First-principles data

formula; space group; case; measured; functional; remark; cell volume per atom [Å3/atom]
LiLu₂NbO₆; R3; -; -; MACE-MPA-0 (machine-learned potential); -; 13.0
ordered NbAs₀.₅P₀.₅; Imm2; -; -; DFT-r2SCAN; -; 16.8
NbFeCoSi; F4̄3m; -; -; DFT-r2SCAN; -; 12.4
Sc₂GaN₃; I4/mmm; +1% (001) biaxial strain; -; MACE-MPA-0+D3(BJ) (machine-learned potential); -; 10.9
NbMn₄Pb; F4̄3m; -; -; DFT (LDA); doubtful; 13.0
ZrGaSi; P6̄m2; -; -; OFR2; -; 16.8
InBSb2; P-4m2; -; -; PET-OMat-S (machine-learned potential); -; 26.4
TiSnPtSe₆; P3m1; -; -; rVV10; -; 23.9
Nb₆PdGa; Pm3̄; -; -; PET-OMat-S (machine-learned potential); -; 17.6
Sr2AgAuNi2Si4; C222; -; -; HSEsol; -; 17.7
face-centered cubic Pt; -; +1.5% (111) biaxial strain; unstrained Pt (Fm-3m): volume 15.08 Å³/atom (diffraction); GFN1-xTB (tight binding); -; 17.3
ZrSnPtS₆; P3m1; -; -; PET-MAD-S 1.6+D3(BJ) (machine-learned potential); -; 21.2